First-principles data

- Cs<sub>2</sub>LaIO<sub>6</sub> [P6<sub>3</sub>mc]: r2SCAN+rVV10 ΔH<sub>f</sub> -1.83 eV/atom
- Fe<sub>2</sub>O<sub>3</sub> [C2/c]: PBE average volume per atom 17.3 A^3/atom; vs measured: Fe2O3 (R-3c): volume 10.04 Å³/atom (diffraction)
- Heusler Ru<sub>2</sub>TiSn [Fm-3m]: r2SCAN ΔH<sub>f</sub> -0.65 eV/atom
- LaAsTe [P21/m]: r2SCAN+rVV10 ρ 6.49 g/cc, formation energy with respect to competing phases 20 meV per atom, energy of cohesion 4.77 eV/atom
- GdFeO3 [Pnma]: r2SCAN ΔH<sub>f</sub> -2.76 eV/atom; vs measured: formation enthalpy -1370 kJ/mol (compiled experimental thermochemistry)
- GdCu2Ge2 [I4/mmm]: r2SCAN largest atomic magnetic moment 7.09 μ_B, net magnetization 0.00 T, abs(P(E<sub>F</sub>)) 0.0 %, energetic preference for ferromagnetism over the lowest-lying alternative ordering -5 meV per magnetic atom
- DyPt₂Ga [P6₃/mmc]: PBE average volume per atom 19.0 A^3/atom
- orthorhombic BaGeO<sub>3</sub>: HSE06 calculated electronic band gap 5.49 eV
- HfRuRh<sub>2</sub> [P3<sub>1</sub>21]: r2SCAN net magnetization 0.00 μB/atom
- dolomite-type TmCr(BO<sub>3</sub>)<sub>2</sub>: r2SCAN+U (remark: 4f moments left out; the magnetic order is undecided) net magnetization 0.30 μB/atom
- Na<sub>3</sub>Ni<sub>2</sub>AlO<sub>6</sub> [C2/m]: r2SCAN+U ρ 4.42 g/cc, formation energy with respect to competing phases 11 meV per atom
- rhombohedral Al4C3 [R-3m]: diffusion Monte Carlo on cohesion (with LDA's fixed nodes, against r2SCAN+rVV10) DMC correction to the cohesive energy -0.14 eV/atom